Calculated properties

When C12H8Br2CuN4 [P-1] is calculated with DFT (LDA) (remark: doubtful), the atomic volume is 10.6 A^3/atom. As measured, it has a volume of 12.29 Å³/atom (298 K, diffraction).
We ran DFT-PBEsol on Sc2Te3 [Fddd] (at 2 GPa) and found that its calculated band gap Eg is 0.00 eV.
We ran mBEEF on O4RuW [I41md, #109] and found that its heat of formation is -1.75 eV/atom.
We ran DFT (r2SCAN) on Al6Co8InZn [Fmmm, #69] and found that its DOS within ~0.4 eV of EF is 0.382 states/eV per atom.
We ran DFT (r2SCAN) on CoNi3Si8 [Cmmm, #65] and found that its atomic volume is 12.7 A^3/atom.
We ran DFT (LDA) on Se8VW3 [P-6m2, #187] (under biaxial strain of +1.6% in the (10-10) plane) and found that its magnetic moment per atom is 0.07 Bohr magnetons per atom.
We ran hybrid DFT (HSE06) on CdTa2O6 [P42/mnm] and found that its calculated band gap Eg is 4.19 eV.
We ran DSH on BaCaGeS4 [P21/m, #11] and found that its calculated band gap Eg is 4.17 eV.
When GeO4Si [Fdd2, #43] (+3% [001] uniaxial strain) is calculated with r2SCAN0, the calculated direct gap Eg,dir is 7.468 eV.
When OSSb [I4/mmm, #139] is calculated with DFT (r2SCAN), the DOS within ~0.2 eV of EF is 0.066 states/eV per atom.
We ran vdW-DF-cx on HfN4W3 [C2/m, #12] and found that its atomic volume is 10.5 A^3/atom.
We ran SCAN0 on B2In2N3P [Imm2, #44] and found that its calculated band gap Eg is 1.83 eV.